Task: estimate the PBE+U result for Mn3ZnFe8O16 [R3m].
Answer: highest spin magnetic moment among all atomic sites 4.480 μB

Task: estimate the LDA result for Zr2VRu3Si3 [Amm2] (-4.5% uniaxial strain along [100]) (remark: doubtful).
Answer: highest spin magnetic moment among all atomic sites 0.153 μB

Task: estimate the r²SCAN result for the lithium indium cobalt oxide Li₄In₃CoO₈ [C2/m].
Answer: highest spin magnetic moment among all atomic sites 0.000 μB

Task: estimate the LDA+U result for TaFeO₂S₂ [P2/m].
Answer: highest spin magnetic moment among all atomic sites 3.665 μB

Q: What does r²SCAN+rVV10 give for an ultrathin sheet of cerium tritelluride (CeTe₃) (+1% biaxial strain in its plane)?
A: The highest spin magnetic moment among all atomic sites is 0.835 μB.

Task: estimate the GGA-PBE result for intermetallic EuAg₅ [P6/mmm] (+1% biaxial strain in the (0001) plane).
Answer: highest spin magnetic moment among all atomic sites 6.613 μB, E_strain 1.187 meV per atom and average in-plane stress (σ_xx + σ_yy)/2 (tensile > 0) 0.931 GPa

In the lab, MnCr2S4 (Fd-3m) shows an ordered moment of 4.7 μB (powder, for Mn, 4.2 K, neutron diffraction).
Q: What does WC give for manganese thiochromite (MnCr₂S₄) [C2/m]?
A: The highest spin magnetic moment among all atomic sites is 3.697 μB.

Task: estimate the GGA-PBE result for the lithium titanium telluride LiTi₂Te₄ [Fd-3m].
Answer: highest spin magnetic moment among all atomic sites 0.458 μB

Task: estimate the r²SCAN result for buetschliite-type MnK₂Se₂O₆.
Answer: highest spin magnetic moment among all atomic sites 4.570 μB

Task: estimate the r²SCAN result for the barium ruthenium cobalt oxide Ba₂RuCoO₆ [P3m1].
Answer: highest spin magnetic moment among all atomic sites 2.890 μB

Experimentally, CaCr2O4 (Pnma) has an ordered moment of 2.88 μB (for Cr, 1.5 K, neutron powder diffraction).
Task: estimate the revPBE+U result for calcium chromite (CaCr₂O₄) [Fd-3m] (spins ferromagnetic).
Answer: highest spin magnetic moment among all atomic sites 2.729 μB

Q: What does PBE+U give for the cesium chromium fluoride Cs₃Cr₂F₉ [P6₃/mmc]?
A: The highest spin magnetic moment among all atomic sites is 2.900 μB.